PW91 predicts that NaCl-type scandium monoarsenide has a DOS within ~0.2 eV of EF of 0.131 states/eV per atom.
RPBE gives SrCd (space group Pm-3m) (+3.38% shear strain between [001] and [110]) a calculated VBM–CBM gap of 0.00 eV.
DFT (PBEsol) gives TiC (titanium(IV) carbide) (space group Fm-3m) (on the lattice of ZrC) a Debye temperature from elastic wave velocities of 633.7 K.
As measured, unstrained BN (cubic, F-43m) has a thermal conductivity of 6 W/(cm K) (polycrystal). DFT (PBEsol) gives BN (boron nitride) (space group F-43m) (+1.2% uniaxial strain along [110]) a softest optical mode frequency at q = 0 (negative if unstable) of 1021 cm-1, a mean phonon thermal conductivity κph at a temperature of 300 K of 830.3 W m⁻¹ K⁻¹ and a lattice thermal conductivity (κxx + κyy + κzz)/3 at 300 K with one isotope per element of 1747 W m⁻¹ K⁻¹.
In the lab, YRh3B (Pm-3m) shows a volume of 14.44 Å³/atom (diffraction). PET-OMat-S (machine-learned potential) predicts that perovskite-type YRh3B has a mean atomic volume of 14.8 A^3/atom.
DFT (PBEsol) predicts that zinc-blende ZnS (+1% uniaxial strain along [111], other dimensions held) has a strain energy of 0.693 meV atom⁻¹ and a uniaxial stress (tension positive) of 1.418 GPa.
Experiment gives Au (Fm-3m) a plasma energy of 9 eV and a plasma energy of 9.1 eV (Drude plasma energy). Experiment gives Au (phase not stated) a plasma energy of 9.03 eV (Drude parameter). DFT (PBE) predicts that Au (space group I4/mmm) has a DOS within ~0.2 eV of EF of 0.291 states/eV per atom, a mean magnitude of the group velocity on the Fermi surface of 13.33 10⁵ m/s, a direction-averaged ωp of 8.737 eV, a bare in-plane plasma frequency ωp,ab of 8.748 eV, a ħω_p,c of 8.715 eV and a ρ0λ averaged over transport directions of 8.718 10⁻¹⁶ Ω m².
DFT (PBEsol) predicts that B2 caesium bromide (at 4 GPa) has a mean atomic volume of 32.5 A^3/atom.
PET-OMat-S (machine-learned potential) predicts that GaInN2 (space group P-4m2) has an enthalpy of formation of -0.19 eV/atom.
As measured, CdSe (P63mc) has a formation enthalpy of -144.8 kJ/mol (hexagonal, 298 K). MACE-MPA-0 (machine-learned potential) gives wurtzite CdSe (space group P63mc) an enthalpy of formation of -0.64 eV/atom.
PBE0 predicts that In2AlAs3 (space group P3m1) (on the lattice of In2AlSb3) (remark: doubtful: the run may have ended in a false, metastable or unconverged electronic or spin state) has a calculated minimum direct band gap of 0.551 eV.
In experiments on ZrN (B1, Fm-3m) at ambient pressure, the Debye temperature is 515 K (calorimetric, computed per mole of metal atoms, not per mole of all atoms, low-temperature specific heat). In experiments on ZrN (Fm-3m) at ambient pressure, the C44 is 138 GPa (295 K, neutron scattering) and the Poisson's ratio is 0.25. DFT (PBEsol) gives rock-salt zirconium(III) nitride (at 5 GPa) an elastic modulus C44 of 122.0 GPa, an isotropic Poisson ratio (VRH) of 0.262, a longitudinal sound velocity vl (polycrystalline) of 8.240 km s⁻¹, an aggregate shear-wave velocity VS of 4.679 km s⁻¹ and a Debye temperature from elastic wave velocities of 684.2 K.